DFT results

We ran PBEsol on Y4Cu2LiAgC2 (I4/mmm) and found that its volume is 18.4 Å3/atom.
When HfVPtS$_{6}$ (P3m1) (with the lattice vectors of HfNbPtS$_{6}$) is calculated with PBEsol, the mean density of states in a window of roughly ±0.2 eV centred on E$_{F}$ is 0.275 states/eV per atom, the spin polarization around the Fermi energy is 74.91 % and the largest local spin magnetic moment μ$_{spin}$ is 1.429 μB.
As measured, HfS2 (1T, P-3m1) has a highest zone-centre phonon of 340.2 cm⁻¹ (300 K, Raman scattering). When HfS$_{2}$ (hafnium disulphide) (R$\bar{3}$m) is calculated with vdW-DF (remark: without LO-TO splitting), the highest Γ-point phonon frequency is 321 cm⁻¹.
When Ag2SeI4 (I4/m) is calculated with GFN1-xTB (tight binding), the bulk modulus B$_{0}$ is 12 GPa.
When Ge4SSeTe2 (No. 166) is calculated with r²SCAN+rVV10, the theoretical lowest direct band-gap energy E$_{dir}$ is 0.201 eV.
When In3BP3Sb (Amm2) is calculated with AM05, the electron effective mass is 0.05 mₑ.
We ran WC on BeGaAlSe$_{4}$ (I$\bar{4}$) (under biaxial strain of +0.8% in the (001) plane) and found that its volume is 22.2 Å3/atom.
We ran SevenNet-0 (machine-learned potential) on Hf$_{2}$ZrTiN$_{4}$ (Pmm2) (remark: without LO-TO splitting) and found that its highest Γ-point phonon frequency is 531 cm⁻¹.
As measured, ZnGeN2 (Pna21) has a volume of 11.40 Å³/atom (diffraction). We ran PET-OMat-S (machine-learned potential) on ZnGeN$_{2}$ (zinc germanium dinitride) (P6$_{3}$/mmc) and found that its volume is 13.8 Å3/atom.
When ThSiSe (I4/mmm) (+4.5% shear strain between [110] and [001]) is calculated with PBEsol, the theoretical E$_{gap}$ is 0.00 eV.
When KCoSe$_{2}$ (R$\bar{3}$m) is calculated with PBEsol+U, the volume is 20.7 Å3/atom.
When Li$_{2}$ClI (I$\bar{4}$2d) (+3% biaxial strain in (001), no Poisson relaxation) is calculated with HSE06, the theoretical E$_{gap}$ is 5.32 eV.
We ran vdW-DF-cx on PbMg$_{4}$SeTe$_{4}$ (I4/mmm) and found that its theoretical lowest direct band-gap energy E$_{dir}$ is 0.870 eV.
We ran PET-MAD-S 1.6 (machine-learned potential) on TiVSi$_{2}$C$_{4}$ (Pm) and found that its volume is 11.3 Å3/atom.
When AgCu$_{2}$Pt (I$\bar{4}$m2) is calculated with r²SCAN, the bulk resistivity at room temperature is 3.5 μΩ cm.
When Zn8Se5Te3 (P3m1) is calculated with r²SCAN, the electron effective mass is 0.13 mₑ.